Simulation summary

Calculations on Cr$_2$SiTe$_4$ (space group Fd$\bar{3}$m) with r²SCAN yield a formation energy per atom of -0.21 eV/atom. Calculations on cubic BaTiO$_3$ with r2SCAN+rVV10 yield a formation energy per atom of -3.48 eV/atom. Measurements on BaTiO3 (P4mm) find a formation enthalpy of -1660 kJ/mol, or -3.441 eV/atom (298 K, Barin's thermochemical tables). With HSE, we obtain for Cu$_2$Ag$_2$SnP$_{10}$ (space group Cm) a formation energy per atom of -0.13 eV/atom. With r2SCAN+rVV10, we obtain for BiRh$_2$AsTe$_2$ (space group P2$_1$) a formation energy per atom of -0.46 eV/atom. Calculations on Tl$_2$BaSnTe$_4$ (space group Pnma) with r2SCAN+rVV10 yield a formation energy per atom of -0.69 eV/atom. With r²SCAN, we obtain for K$_4$CdBi$_2$ (space group R$\bar{3}$m) a formation energy per atom of -0.49 eV/atom. With r²SCAN, we obtain for CrN (space group P$\bar{6}$m2) a formation energy per atom of -0.53 eV/atom. When CrN (Fm-3m) is measured, the formation enthalpy is -28.3 kcal/mol (298 K). Calculations on HfTi$_2$TaN$_4$ (space group P$\bar{3}$m1) (no spin) with r²SCAN yield a formation energy per atom of -1.73 eV/atom.